First-principles data

* CaZrS3 (space group Pnma), (010) surface, 3.7 Å film: HSE06@PBE calculated min. direct gap 3.463 eV
* SnGeSi4 (space group Imm2), (010) surface, 4.0 Å film, hydrogen-capped: HSE06@PBE calculated min. direct gap 2.287 eV
* Au1 Rb1 S1, (100)-cut slab, about 10 Å thick, with Tl for the outermost Au: HSE06 hybrid DFT calculated min. direct gap 1.067 eV
* LaTaO4 (space group C2/m): HSE06@PBE calculated min. direct gap 6.117 eV
* zinc-blende gallium phosphide(110) surface (space group F-43m), 13.6 Å film: DFT (PBE) calculated min. direct gap 1.670 eV; vs experiment: bulk GaP (F-43m): smallest direct gap 2.88 eV (0 K, optical absorption)
* antifluorite sodium sulfide(111) surface, 3.8 Å film: DFT (PBE) calculated min. direct gap 2.323 eV
* orthorhombic Pb3 S1 Se2(010) surface (space group Immm), 9.1 Å film: DFT (PBEsol) calculated min. direct gap 0.726 eV
* scheelite zirconium germanate(001) surface, 7.9 Å film: DFT (PBE) calculated min. direct gap 3.774 eV
* rhombohedral IGZO(11-20) surface (space group R3m), 6.6 Å film: DFT (PBEsol) calculated min. direct gap 1.693 eV; vs experiment: bulk InGaZnO4 (R-3m): band gap 3.27 eV (powder, optical gap)
* trigonal B1 Ga1 P2(11-20) surface (space group P3m1), 3.5 Å film: DFT (PBEsol) calculated min. direct gap 1.267 eV
* In2NP (space group P3m1), (11-20) surface, 7.8 Å film: HSE03 calculated min. direct gap 1.069 eV
* indium antimonide-I(110) surface, 9.4 Å film: PBE+D3(BJ) calculated min. direct gap 0.714 eV; vs experiment: bulk InSb (sphalerite, F-43m): band gap 0.17 eV (300 K, direct)
* triclinic Br1 Mo1 Te4 (space group P-1), isolated sheet, 1 layer: HSE06@PBE calculated min. direct gap 1.621 eV
* monoclinic As1 Ga2 P1 (space group C2/m): SCAN calculated min. direct gap 0.931 eV; vs experiment: GaP0.5As0.5 (alloy, F-43m): smallest direct gap 2.04 eV (polycrystal, 1e+17 carriers per cm³, 300 K, electroreflectance)
* orthorhombic H1 I1 Li2 O1(001) surface (space group Pnma), 9.7 Å film: HSE06@PBE calculated min. direct gap 4.782 eV
* cubic Bi1 Co1 Ti1(110) surface (space group F-43m), 10.5 Å film: DFT-LDA calculated min. direct gap 0.207 eV
* Ga3SeS2 (space group C2/m), sheet, 3 layers: PBE+D3(BJ) calculated min. direct gap 1.557 eV
* orthorhombic Al2 O5 Si1(001) surface (space group Cmcm), 13.6 Å film: DFT (PBEsol) calculated min. direct gap 4.919 eV; vs experiment: bulk Al2 O5 Si1 (Pnma): band gap 9.1 eV (single crystal, XPS valence edge plus core-level electron energy loss onset)
* tetragonal yttrium phosphate(110) surface, 12.2 Å film: r2SCAN meta-GGA calculated min. direct gap 5.510 eV; vs experiment: bulk YPO4 (I41/amd): optical gap 8.55 eV (powder, 7 K, exciton peak in VUV luminescence excitation spectrum)
* orthorhombic tantalum pentoxide(010) surface (space group Pmmn), 6.5 Å film: HSE06@PBE calculated min. direct gap 4.803 eV; vs experiment: bulk Ta2O5 (Amm2): band gap 4.0 eV (powder, diffuse reflectance)
* monoclinic Cl4 Mg1 Zn1 (space group C2/m): GLLB-SC calculated min. direct gap 7.098 eV
* Na3AsS4 (space group I-43m): HSE06@PBE calculated min. direct gap 2.522 eV
* monoclinic Pt3 S2 Se4 (space group C2/m), isolated sheet, 1 layer: PBE+D3(BJ) calculated min. direct gap 1.652 eV
* monoclinic sodium hydroxide(010) surface, 8.4 Å film: HSE06@PBE calculated min. direct gap 4.294 eV